Calculated properties

At the DFT-PBE level, tetragonal CsLiCoF$_{4}$ in P4/mmm, no. 123 (under an applied pressure of 3 GPa) shows a volume per atom of 15.7 Å³/atom.
According to DFT (LDA), rock-salt InAs in Fm-3m, no. 225 has a compression modulus of 76 GPa. In the lab, it shows a bulk modulus of 40.6 GPa (rock-salt, high-pressure phase, extrapolated to zero pressure, EDXD).
According to DFT-HSE06, trigonal In$_{2}$PAs in P3m1, no. 156 has a calculated direct gap E$_{g}$,dir of 0.611 eV.
According to DFT-PBE, hexagonal Na3Sb in P63/mmc has a lowest zone-centre optic mode frequency (negative when imaginary) of 51.25 cm⁻¹.
According to rVV10, W2Re in Fmmm has a calculated E$_{g}$ of 0.00 eV.
At the DFT-r2SCAN level, orthorhombic NbIrSi in Pnma, no. 62 (remark: doubtful: it includes the strain energy of another functional's geometry) shows a ΔH$_{f}$ of -0.92 eV/atom.
At the PBE+D3(BJ) level, Hf2SSe2Te in P3m1 (+1.2% biaxial strain in the (0001) plane) shows a volume per atom of 25.0 Å³/atom.
According to DFT (LDA), spinel Ni$_{3}$O$_{4}$ (remark: not the ground state; doubtful) has a calculated E$_{g}$ of 0.00 eV.
At the DFT-PBE level, SnSi5C4Ge2 in P3m1 (+3% biaxial strain in the (10-10) plane) shows a volume per atom of 15.2 Å³/atom.
At the DFT-PBE level, orthorhombic Nb$_{2}$AsP in Imm2, no. 44 ((001) biaxial strain, ε = +0.5%) shows a maximum first-shell As–neighbour separation r$_{max}$ of 2.632 Å and a perpendicular strain ε$_{⊥}$ along the (001) normal of -0.469 %.
At the optB86b-vdW level, rhombohedral TaTiW$_{5}$Mo in R3m, no. 160 shows a calculated E$_{g}$ of 0.00 eV.
At the PET-OMAD-S (machine-learned potential) level, rhombohedral AuBiTeSe in R3m, no. 160 shows a ΔH$_{f}$ of -0.12 eV/atom.
According to PBE+D3(BJ), monoclinic W$_{4}$S$_{5}$Se$_{3}$ in Cm, no. 8 (uniaxial strain ∥ [001]: -1%) has a volume per atom of 18.2 Å³/atom.
At the PBE0@PBE level, a freestanding sheet of Sb$_{2}$Ge$_{3}$O$_{9}$ (uniaxially strained in-plane by +1.5%, normal to a shortest lattice vector, remaining dimensions unchanged) shows an ionization potential (IP) of 7.76 eV.
According to SCAN, tetragonal Ba$_{2}$SnZrO$_{6}$ in P4/mmm, no. 123 has a conduction-band effective mass of 0.32 m0.
At the DFT-PBE level, orthorhombic HfVO$_{4}$ in Cmmm, no. 65 (uniaxial strain ∥ [001]: +0.75%) shows a net spin moment of 0.17 Bohr magnetons per atom.
At the MACE-MPA-0+D3(BJ) (machine-learned potential) level, orthorhombic MoCr$_{2}$Si$_{6}$ in C222, no. 21 shows a volume per atom of 12.2 Å³/atom.
According to DFT-PBE, hexagonal ScRuP in P-62m, no. 189 ((0001) biaxial strain, ε = +2%) has a D(E) averaged from about 0.2 eV below to about 0.2 eV above E$_{F}$ of 0.355 states/eV per atom, an energy difference ΔE with respect to the unstrained lattice of 11.75 meV/atom and a half-trace of the in-plane stress tensor (compression negative) of 6.332 GPa.
At the DFT-PBEsol level, orthorhombic TaPbCSn in Pmm2, no. 25 (under an applied pressure of 10 GPa) shows a calculated E$_{g}$ of 0.00 eV.
At the SCAN level, cubic MnSe$_{2}$ in Pa-3, no. 205 (ferromagnetic) shows a D(E) averaged from about 0.4 eV below to about 0.4 eV above E$_{F}$ of 0.538 states/eV per atom, a spin polarisation of the electronic states near the Fermi level of 9.30 % and a maximum atom-resolved spin moment of 3.926 Bohr magnetons. As measured, MnSe2 (cubic, Pa-3) has an ordered moment of 5 μB (for Mn, 4.2 K).
According to DFT-PBEsol, TaNbO5 in Pmc21 (+2.4% biaxial strain in the (010) plane, other dimensions held) has a lowest zone-centre optic mode frequency (negative when imaginary) of 31.81 cm⁻¹, an average electronic part of the relative permittivity of 4.155 and a polarization-averaged long-wavelength refractive index of 2.038.
According to GFN1-xTB (tight binding), beta-SiC ((001) biaxial strain, ε = +1%) has a volume per atom of 11.4 Å³/atom. Experimentally, unstrained SiC (F-43m) has a volume of 10.35 Å³/atom (diffraction).
At the MACE-MPA-0 (machine-learned potential) level, Hf2TiVO8 in P2 (+1.2% uniaxial strain along [010]) shows an energy difference ΔE with respect to the unstrained lattice of 0.877 meV/atom and a uniaxial tensile stress (negative in compression) of 1.821 GPa.
According to DFT-PBE, cubic CsKAgSbCl$_{6}$ in F-43m, no. 216 has an orientationally averaged effective hole mass (harmonic average) of 0.421 m0.
According to DFT-PBEsol, cubic LiIrGa$_{2}$ in Fm-3m, no. 225 has a C$_{44}$ of 88.55 GPa, a direction-averaged ω$_{p}$ of 7.392 eV, a direction-averaged resistivity scaling figure of merit (ρ$_{0λ}$) of 8.149 10⁻¹⁶ Ω m² and a Poisson's ratio (Voigt–Reuss–Hill average) of 0.358.
According to PET-MAD-S 1.6 (machine-learned potential), rock-salt ZrN in Fm-3m (-0.75% biaxial strain in the (001) plane) has an energy difference ΔE with respect to the unstrained lattice of 2.245 meV/atom and a half-trace of the in-plane stress tensor (compression negative) of -4.075 GPa.
At the DFT-PBEsol level, fluorite-type PtGa$_{2}$ shows a compression modulus of 133 GPa.
At the PET-OMat-S+D3(BJ) (machine-learned potential) level, cubic Y$_{4}$Sb$_{2}$S$_{3}$ in P-43m, no. 215 shows a volume per atom of 32.9 Å³/atom.
According to DFT (LDA), MnNi3 in Pm-3m (remark: doubtful) has a net spin moment of 0.97 Bohr magnetons per atom. Measurements on it find a saturation moment per atom of 1.1 μB (Cu3Au(L1_2) type, ordered, extrapolated to 0 K, highest reported value).
At the SevenNet-l3i5+D3(BJ) (machine-learned potential) level, orthorhombic Ga$_{2}$SiO$_{5}$ in Pnnm, no. 58 ((010) biaxial strain, ε = +0.5%) shows an energy difference ΔE with respect to the unstrained lattice of 0.440 meV/atom and a half-trace of the in-plane stress tensor (compression negative) of 1.180 GPa.
According to vdW-DF-C09, monoclinic CoPt$_{2}$NiGe$_{4}$ in Pm, no. 6 (uniaxial strain ∥ [100]: +0.8%) has a volume per atom of 14.8 Å³/atom.
According to HSE06@PBE, B-Ta$_{2}$O$_{5}$ in C2/c, no. 15 ([001], [010] shear strain component = +4.5%) has a calculated E$_{g}$ of 4.99 eV. When unstrained Ta2O5 (phase not stated) is measured, the band gap is 4.2 eV (300 K).